Calculations on CuNiF<sub>6</sub> [#2] with r2SCAN+U yield a volume of 10.9 Å³/atom.

Calculations on KScIr<sub>2</sub>O<sub>6</sub> [#12] with DFT-r2SCAN yield a volume of 15.2 Å³/atom.

Calculations on manganese orthovanadate (Mn<sub>3</sub>V<sub>2</sub>O<sub>8</sub>) [#12] with r2SCAN+U yield a volume of 10.8 Å³/atom. In experiments on Mn3V2O8 (Cmce), the volume is 11.96 Å³/atom (153 K, diffraction).

With DFT-r2SCAN, we obtain for Sr<sub>2</sub>MgMn<sub>2</sub>As<sub>2</sub>O<sub>2</sub> [#139] a volume of 17.7 Å³/atom.

With r2SCAN+U, we obtain for Sr<sub>2</sub>CoTcO<sub>5</sub> [#62] a volume of 13.8 Å³/atom.

With DFT-PBE, we obtain for gadolinium metaborate (GdB<sub>3</sub>O<sub>6</sub>) [#15] a volume of 10.2 Å³/atom. In experiments on it, the volume is 9.81 Å³/atom (diffraction).

With DFT-r2SCAN, we obtain for Sc<sub>3</sub>CuAu<sub>2</sub>In<sub>3</sub> [#189] a volume of 19.6 Å³/atom.

Calculations on cubic perovskite SrPdH<sub>3</sub> with DFT-PBE yield a volume of 11.4 Å³/atom.

Calculations on K2ZnF4 [Fd-3m] with DFT-r2SCAN yield a volume of 17.4 Å³/atom. In the lab, K2ZnF4 (I4/mmm) shows a volume of 15.42 Å³/atom (diffraction).

Calculations on Ni<sub>2</sub>Fe<sub>2</sub>O<sub>5</sub> [#12] with r2SCAN+U yield a volume of 10.2 Å³/atom.

Calculations on YCoSn [#189] with r2SCAN+rVV10 yield a volume of 19.8 Å³/atom.

With r2SCAN+rVV10, we obtain for Ba<sub>3</sub>Ca<sub>3</sub>GaBi<sub>2</sub> [#189] a volume of 37.2 Å³/atom.